Calculated properties

We ran rev-vdW-DF2 on rhombohedral InSiSe3 [R-3, No. 148] and found that its volume is 25 Å³ per atom. We ran r2SCAN on tetragonal SnAlFe6 [P4/mmm, No. 123] and found that its volume is 13 Å³ per atom. When cubic CaO2 [Pa-3, No. 205] is calculated with r2SCAN, the volume is 13 Å³ per atom. When ScPd4In3 [I4/mmm] is calculated with r2SCAN, the volume is 17 Å³ per atom. We ran r2SCAN on monoclinic HeTi4Ni6Si2 [Cm, No. 8] (NM calculation) and found that its volume is 12 Å³ per atom. We ran r2SCAN on hexagonal AlNb2TiC2 [P63/mmc, No. 194] and found that its volume is 13 Å³ per atom. We ran r2SCAN on Zr16Ti16NiGa8C24 [P-6m2] (no spin) and found that its volume is 13 Å³ per atom. When CaW2O6 [Imma] (no spin) is calculated with HSE06, the volume is 13 Å³ per atom. In experiments on Ga5Gd3O12 (Ia-3d), the volume is 11.87 Å³/atom (diffraction). When cubic Ga5Gd3O12 [Ia-3d, No. 230] is calculated with HSE06, the volume is 12 Å³ per atom. When Mo4Cr [I4/m] is calculated with r2SCAN, the volume is 15 Å³ per atom. We ran r2SCAN+rVV10 on CdBeSe2 [I-42d] and found that its volume is 22 Å³ per atom. We ran r2SCAN on trigonal Al4Ru3Mn2 [P-3m1, No. 164] and found that its volume is 14 Å³ per atom. We ran r2SCANh on trigonal SnPt7Sr8Te8O48 [P312, No. 149] and found that its volume is 14 Å³ per atom. When TaTe4 (P4cc) is measured, the volume is 28.89 Å³/atom (diffraction). When tetragonal TaTe4 [P4/ncc, No. 130] is calculated with r2SCAN+rVV10, the volume is 30 Å³ per atom. We ran r2SCAN on monoclinic Mo2Cu3O10 [P21/c, No. 14] and found that its volume is 14 Å³ per atom. We ran r2SCAN+rVV10 on quaternary Heusler SnNiCoMn and found that its volume is 14 Å³ per atom. When Sc3InO6 [R-3] is calculated with r2SCAN+rVV10, the volume is 12 Å³ per atom. We ran HSE06 on orthorhombic TiLu2O5 [Ama2, No. 40] and found that its volume is 14 Å³ per atom.